How well do first-principles methods describe antifluorite K2O?

### Lattice constant a
| source | value | notes |
|---|---|---|
| HSE | 6.392 Å | calculated |
| DFT-LDA | 6.182 Å | calculated |
| revPBE+D3 | 6.398 Å | calculated |
| vdW-DF-cx | 6.363 Å | calculated |
| revPBE | 6.608 Å | calculated |
| PBE0 | 6.389 Å | calculated |
| rev-vdW-DF2 | 6.379 Å | calculated |
| GGA-PBE | 6.479 Å | calculated |
| r²SCAN | 6.364 Å | calculated |
| GGA-PBEsol | 6.347 Å | calculated |
| optB86b-vdW | 6.362 Å | calculated |
| r2SCAN+D4 | 6.345 Å | calculated |
| HSEsol | 6.295 Å | calculated |
| AM05 | 6.394 Å | calculated |
| experiment | 6.449 Å | antifluorite |
| experiment | 6.436 Å | anti-fluorite, 298 K |

### Volume
| source | value | notes |
|---|---|---|
| PET-MAD (a learned potential that was trained on r2SCAN), at its own relaxed structure and not DFT's | 21.47 Å³/atom | calculated |
| GGA-PBE | 22.65 Å³/atom | calculated |
| DFT-LDA | 19.69 Å³/atom | calculated |
| r2SCAN+D3(BJ)-ATM | 21.08 Å³/atom | calculated |
| revPBE | 24.05 Å³/atom | calculated |
| HSEsol | 20.79 Å³/atom | calculated |
| HSE | 21.8 Å³/atom | calculated |
| BLYP | 23.46 Å³/atom | calculated |
| r2SCAN+D4 | 21.29 Å³/atom | calculated |
| r²SCAN | 21.48 Å³/atom | calculated |
| PBE0 | 21.73 Å³/atom | calculated |
| PET-MAD-S 1.6+D3(BJ) (machine-learned potential) | 20.92 Å³/atom | calculated |
| GGA-PBEsol | 21.31 Å³/atom | calculated |
| revPBE+D3 | 21.82 Å³/atom | calculated |
| experiment | 22.22 Å³/atom | diffraction |

### Density
| source | value | notes |
|---|---|---|
| r2SCAN+rVV10 | 2.48 g/cm³ | calculated |
| GGA-PBEsol | 2.447 g/cm³ | calculated |
| r2SCAN+U | 2.43 g/cm³ | calculated |
| HSE | 2.39 g/cm³ | calculated |
| r²SCAN | 2.43 g/cm³ | calculated |
| GGA-PBE | 2.293 g/cm³ | calculated |
| vdW-DF-cx | 2.43 g/cm³ | calculated |
| experiment | 2.35 g/cm³ | - |
| experiment | 2.32 g/cm³ | CaF2 type |